Calculated properties

Formula, Symmetry, System, measured, Functional, Remark, Result
Pb2F2ClBr, P4mm, -1.5% uniaxial strain along [100], -, optB86b-vdW, -, me* 0.46 m0
CrReCo2P2, Pmn21, -, -, GGA-PBE, -, average volume per atom 11.6 A^3/atom
SbTaCl8, Cmmm, 0.5 GPa, -, PBE+D3(BJ), -, computed smallest direct gap 1.163 eV
Cs2PbSnI6, P4/m, -1% biaxial strain in the (001) plane, -, GGA-PBEsol, -, average volume per atom 45.6 A^3/atom
cobalt metal (Co), Im-3m, -, "Co (Im-3m): ordered moment 1.7 μB (film, for Co)", r²SCAN, -, electronic DOS in a window of about ±0.2 eV centered on the Fermi energy 0.917 states/eV per atom; average Fermi velocity 5.022 10⁵ m/s; spin polarization near the Fermi level -71.98 %; maximum spin magnetic moment on a single atom 2.033 μB
platinum iridium silicide PtIrSi, Pm, -, -, AM05, doubtful: it includes the strain energy of another functional's geometry, enthalpy of formation -0.52 eV atom⁻¹
rock-salt PbSe, Fm-3m, -, "zone-centre TO phonon 44 cm⁻¹ (NaCl type, 77 K)", PET-MAD-S 1.6 (machine-learned potential), without LO-TO splitting, ω_max(Γ) 45 1/cm
magnesium zirconium nitride Mg4ZrN4, P-43m, (001)-plane biaxial strain: +0.5%, -, rVV10, -, me* 0.38 m0
cadmium magnesium selenide CdMgSe2, P3m1, -, -, GGA-PBE, -, me* 0.13 m0
hafnium tin oxide HfSnO4, Cmmm, -1.5% strain applied along the [010] axis, -, PET-MAD-S 1.6 (machine-learned potential), -, average volume per atom 12.2 A^3/atom
GeSc2TiO6, R3, +2% biaxial strain in the (0001) plane, -, HSEsol, -, computed smallest direct gap 2.852 eV
barium tin oxide (BaSnO3), P6_3/mmc, keeping the BaTiO3 lattice, -, GGA-PBEsol, -, ⟨dNN⟩ 2.225 Å; avg. NN distance at the Sn site (6 neighbors) 2.062 Å